First-principles data

Calculations on ordered Sn0.5Si0.5O2 in Cmmm with r²SCAN+D3(BJ) yield a calculated electronic band gap of 2.90 eV.
With r²SCAN, we obtain for CeIr3 in R-3m a cell volume per atom of 17.8 A^3/atom. Experimentally, CeIr3 (R-3m) has a volume of 17.65 Å³/atom (diffraction).
With PET-OMat-S (machine-learned potential), we obtain for neutral carbon in an interstitial position in 2H-gold (36-atom cell, from the pure elements) an E_form of 3.65 eV.
Calculations on NbWSi4 in C2/m with PBE yield a mean density of states in a window of roughly ±0.2 eV centred on EF of 0.255 states/eV per atom.
With PW91, we obtain for the (100) surface of TiTaSi4 in Pmma (5.3 Å film) a work function of 4.41 eV.
Calculations on the (10-11) surface of BaCd2Sb2 in P-3m1 (3.7 Å film) with PBEsol yield an E_surf of 0.40 J/m2.
Calculations on the ferroelectric lithium tantalate(11-20) surface in R3c (10.4 Å film) with revPBE yield an ionization energy of 6.37 eV.
Calculations on the RuNiAl3(110) surface in I4mm (8.7 Å film) with r²SCAN (remark: doubtful: it includes the strain energy of another functional's geometry) yield an E_surf of 1.75 J/m2.
With PBEsol, we obtain for the ZnGePAs(11-20) surface in R3m (3.9 Å film) an E_surf of 0.57 J/m2.
Calculations on Sn4Ge2HfSiO16 in Fmmm with r²SCAN yield a mass per unit volume of 6.870 g/cm³, a ⟨dNN⟩ of 1.928 Å, a cell parameter a of 6.153 Å, a unit-cell parameter b of 12.91 Å, a lattice constant c of 13.17 Å and a mean Si–neighbor distance (6 nearest neighbors) of 1.848 Å.
Calculations on the ScVSn2(100) surface in Pmn2_1 (6.4 Å film) with PBEsol yield an E_surf of 0.88 J/m2.
Calculations on a neutral K vacancy in KNbO3 in Amm2 (30-atom cell) with r²SCAN yield an average outward breathing displacement of the defect's nearest neighbours of 0.028 Å and a maximum host-atom displacement of 0.046 Å.
Calculations on the ordered CdS0.5Se0.5(11-20) surface in R-3m (3.9 Å film) with PBEsol yield an E_surf of 0.44 J/m2.
Calculations on ordered InAl0.5Ga0.5O3 in R3 with SevenNet-0 (machine-learned potential) yield a cell volume per atom of 11.1 A^3/atom.
With HSE06@PBE, we obtain for wurtzite aluminum phosphide a calculated electronic band gap of 2.68 eV. Measurements on AlP (phase not stated) find a band gap of 2.45 eV (approximate).
With MACE-MPA-0 (machine-learned potential), we obtain for the (11-20) surface of InGaMgO4 in R3m (5.1 Å film) an E_surf of 1.11 J/m2.
With r²SCAN, we obtain for a neutral Bi vacancy in Na3BiO4 in P2/c (32-atom cell) a calculated largest Eg near the Fermi energy of 0.503 eV and a calculated electronic gap between occupied and empty levels of 0.044 eV. In experiments on undoped Na3BiO4 (monoclinic, P2/c), the band gap is 2.61 eV (powder).
Calculations on a neutral magnesium-site vacancy in MgY2 in R32 (24-atom cell, Y-rich) with PET-OMat-S (machine-learned potential) yield an E_form of 1.46 eV.
With r²SCAN, we obtain for TiSnSi2O8 in P3m1 a heat of formation of -2.62 eV per atom.
With PBE+D3(BJ), we obtain for I substituting for Te in ZrTe2 in P-3m1 (under +1% of biaxial strain in the (0001) plane, 12.5% I) a mean density of states in a window of roughly ±0.4 eV centred on EF of 0.400 states/eV per atom.
With PBEsol, we obtain for the Co2HfSi2(100) surface in I4/mmm (5.5 Å film) an E_surf of 2.87 J/m2.
With optB88-vdW, we obtain for Pt10In2AsP in Pmmm a mean density of states in a window of roughly ±0.4 eV centred on EF of 0.225 states/eV per atom.
Calculations on MoGeSi in I4mm with PET-OMAD-S (machine-learned potential) yield a compression modulus of 185 GPa.
Calculations on In6P4SbAs in C222 with PET-OMAD-S (machine-learned potential) yield a polycrystalline longitudinal elastic wave velocity vl of 4.244 km/s, a transverse sound velocity vt of the polycrystalline aggregate of 2.259 km/s and a θD from the mean sound velocity of 249.7 K.
Calculations on the w-boron nitride(10-10) surface (15.5 Å film) with HSE06@PBE yield a calculated electronic band gap of 5.30 eV. Measurements on bulk BN (phase not stated) find a band gap of 5.9 eV (298 K).
Calculations on ordered MgAl0.5In0.5 in P2/m with PBEsol yield a cell volume per atom of 21.1 A^3/atom.
With PW91, we obtain for the L10 NiFe(101) surface (10.1 Å film) (remark: doubtful: it includes the strain energy of another functional's geometry) an E_surf of 2.34 J/m2.
With MACE-MPA-0 (machine-learned potential), we obtain for ordered Mg0.5Zn0.5O in Cmmm a heat of formation of -2.15 eV per atom.
With PBEsol, we obtain for the GaBN2(11-20) surface in P3m1 (5.7 Å film) a calculated smallest valence-to-conduction band gap at the same k-point of 1.949 eV.
Calculations on the (11-20) surface of SnGe2SeTe2 in P3m1 (6.3 Å film) with PBE0@PBE yield an ionization energy of 5.11 eV.
With AM05, we obtain for an aluminum substitutional on germanium in cadmium germanium nitride (CdGeN2) in P3m1 (under +1% of biaxial strain in the (0001) plane (on the ordered crystal's own axes), 25% Al) a mean density of states in a window of roughly ±0.4 eV centred on EF of 0.229 states/eV per atom.
Calculations on the (100) surface of D022 VNi3 in I4/mmm (5.2 Å film) with PBEsol yield a ⟨dNN⟩ of 2.410 Å, a slab thickness between the outermost nuclei of 3.386 Å and a min. internuclear distance of 2.402 Å.